Computed values

TiPt2Zn2 intermetallic (C2/m, no. 12), (001)-oriented surface, film thickness 8.8 Å | DFT (r2SCAN) | γ_surf: 1.45 J m-2
MgCuP (magnesium copper phosphide) (F-43m, no. 216), (110)-oriented surface, film thickness 6.1 Å | N12-SX | IP: 4.09 eV
FeSi-type AlPt, Nb_Pt center, 1 out of 16 | DFT (r2SCAN) | length of lattice vector a: 4.905 angstrom | average distance from the dopant site to its 7 nearest neighbors: 2.741 angstrom | atomic volume change ΔΩ/Ω0: 1.616 %
Ga8As5N3 (I4/mmm, no. 139) | DFT (r2SCAN) | calculated density: 6.456 g/cm³ | mean nearest-neighbour distance: 2.403 angstrom | length of lattice vector a: 7.078 angstrom | lattice parameter c: 10.01 angstrom | average bond length from N to its 6 closest atoms: 2.435 angstrom | average bond length from As to its 6 closest atoms: 2.554 angstrom
Ba3Sr2In4 intermetallic (P-3m1, no. 164), (10-11)-oriented surface, film thickness 4.6 Å | WC | electron work function: 1.46 eV
TiMo2Si2C5 (R3m), neutral Ti vacancy, 40-atom cell, from the pure elements | PET-OMat-S (machine-learned potential) | ΔEf: 4.60 eV
Sc2Pd4ZnIn intermetallic (R-3m, no. 166) | hybrid DFT (HSE06) | density of states within about 0.4 eV of the Fermi energy: 0.416 states/eV per atom
EuFCl (P4/nmm, no. 129) | HSEsol | largest on-site spin moment: 6.734 Bohr magnetons
Fe2Ni3Cu intermetallic (P4/mmm, no. 123) | hybrid DFT (HSE06) | net magnetization: 1.37 μB per atom
Li2NiO2 (P-3m1) | rigid-ion Morse (force field) | atomic volume: 8.6 A^3/atom [measured: Li2NiO2 (Immm): volume = 9.39 Å³/atom (diffraction)]
HfRh6Al5 intermetallic (Cmmm, no. 65), (010)-oriented surface, film thickness 12.6 Å | SOGGA (remark: doubtful: it includes the strain energy of another functional's geometry) | γ_surf: 2.13 J m-2
HgCd2Se2Te (Imm2, no. 44) | DFT (r2SCAN) | harmonic mean of the directional hole effective masses: 0.107 m_0
HfAgZn (P4/nmm), (100) surface, 7.8 Å film | DFT (r2SCAN) | density of states within about 0.2 eV of the Fermi energy: 0.798 states/eV per atom
Ca3HfSn2N6 (calcium hafnium tin nitride) (C2/m, no. 12) | SevenNet-0 (machine-learned potential) | atomic volume: 13.3 A^3/atom
Pd2Pb intermetallic (Pnma, no. 62) | DFT (r2SCAN) | density of states within about 0.4 eV of the Fermi energy: 0.392 states/eV per atom
CsCuS (Cmcm), (100) surface, 10.5 Å film | DFT (r2SCAN) | theoretical bandgap: 1.20 eV
Ga2In3PAs4(010) slab (Cm, no. 8), film thickness 4.2 Å | SevenNet-l3i5 (machine-learned potential) | γ_surf: 0.42 J m-2
W2MoS4Te2, neutral Te-on-S antisite (site 4 of 4) in a sheet, 27-atom cell | HSEsol | theoretical maximum bandgap in the neighbourhood of the Fermi energy: 1.944 eV | theoretical occupied-unoccupied gap: 1.944 eV
SrAg6F8 (strontium silver fluoride) (R-3, no. 148), neutral V_F center (7-fold site), 30-site supercell, all Δμ = 0 relative to the elemental phases | DFT (r2SCAN) (remark: doubtful: it includes the strain energy of another functional's geometry) | ΔEf: 2.68 eV
CdI2-type nickel dioxide, Cu_Ni center, 1 out of 9 | vdW-DF-cx (remark: doubtful: it includes the strain energy of another functional's geometry) | ΔE_sub: 2.02 eV
zirconium disulfide (R-3m, no. 166), 2D sheet, 2-layer-thick film | DFT (LDA) | harmonic mean of the directional hole effective masses: 0.236 m_0
In6Se3S2 (C2/m, no. 12), neutral V_Se center (6-fold site), 33-site supercell, all Δμ = 0 relative to the elemental phases | MS-PBEl (remark: doubtful: it includes the strain energy of another functional's geometry) | ΔEf: 2.02 eV
Mg4Ta3TiN8 (R-3m), neutral Mg vacancy (site 1 of 2), 32-atom cell, from the pure elements | DFT-PBEsol | ΔEf: 2.09 eV
Cd5ZnS6 (cadmium zinc sulfide) (Pm, no. 6), neutral V_Cd center (site 5 of 5), cell size N_atoms = 24 | hybrid DFT (HSE06) | theoretical maximum bandgap in the neighbourhood of the Fermi energy: 1.739 eV | theoretical occupied-unoccupied gap: 0.000 eV | net μ_spin per cell: 2 Bohr magnetons | largest on-site spin moment: 0.323 Bohr magnetons
TiRhAs (F-43m), (110) surface, 8.2 Å film | N12-SX | CBM depth below vacuum: 3.56 eV
Hf2ZrV2Se10 (hafnium zirconium vanadium selenide) (C2/m, no. 12), 2D sheet, 1 layer thick | r²SCAN+rVV10 (remark: doubtful: it includes the strain energy of another functional's geometry) | formation energy per atom: -1.15 eV atom⁻¹
Ba3Sr intermetallic (C2/m, no. 12), (100)-oriented surface, film thickness 12.2 Å | DFT (r2SCAN) | density of states within about 0.2 eV of the Fermi energy: 1.528 states/eV per atom
Nb3CN2 (P-6m2, no. 187), neutral V_Nb center (site 3 of 3), cell size N_atoms = 48 | DFT-PBEsol | density of states within about 0.4 eV of the Fermi energy: 0.360 states/eV per atom
NbW3S6Se2 (P-6m2), neutral Se-on-W antisite (site 2 of 2), 36-atom cell, from the pure elements | OFR2 (remark: doubtful: it includes the strain energy of another functional's geometry) | ΔEf: 5.52 eV
Y2Te3 (Fddd), Zr substituting for Y (site 1 of 2), 1 in 16 | DFT (r2SCAN) | length of lattice vector a: 8.734 angstrom | lattice parameter b: 12.29 angstrom | lattice parameter c: 25.98 angstrom | average distance from the dopant site to its 6 nearest neighbors: 2.960 angstrom | atomic volume change ΔΩ/Ω0: -1.560 %
Au3GaSn intermetallic (P2_1/m, no. 11), (010)-oriented surface, film thickness 6.3 Å | PET-MAD-S 1.6 (machine-learned potential) | γ_surf: 0.78 J m-2
Ti2W2C3 (titanium tungsten carbide) (C2/m, no. 12), (001)-oriented surface, film thickness 10.3 Å | hybrid DFT (HSE06) (remark: doubtful: it includes the strain energy of another functional's geometry) | γ_surf: 2.88 J m-2